| Formula | Symmetry | measured | Functional | V/N [Å3/atom] |
|---|---|---|---|---|
| ZrTe2Br2 | C2/m | - | HSE06+D3 | 28.7 |
| Ag (silver) | - | volume 17.05 Å³/atom (293 K, diffraction) | r²SCAN+rVV10 | 16.9 |
| ZnN2H4Te | P21, No. 4 | volume 13.15 Å³/atom (293 K, diffraction) | r²SCAN+rVV10 | 12.8 |
| Ba2GeAs2 | P21/c | - | r2SCAN | 31.8 |
| MgAg6Al3 | P21/m | - | r2SCAN | 16.7 |
| Ag2Zn2W2O9 | P-3c1, No. 165 | - | HSE06 | 12.6 |
| RhAs2 | P21/c | - | r²SCANh | 17.2 |
| LuTe3 (lutetium tritelluride) | Cmcm, No. 63 | - | optB86b-vdW | 29.1 |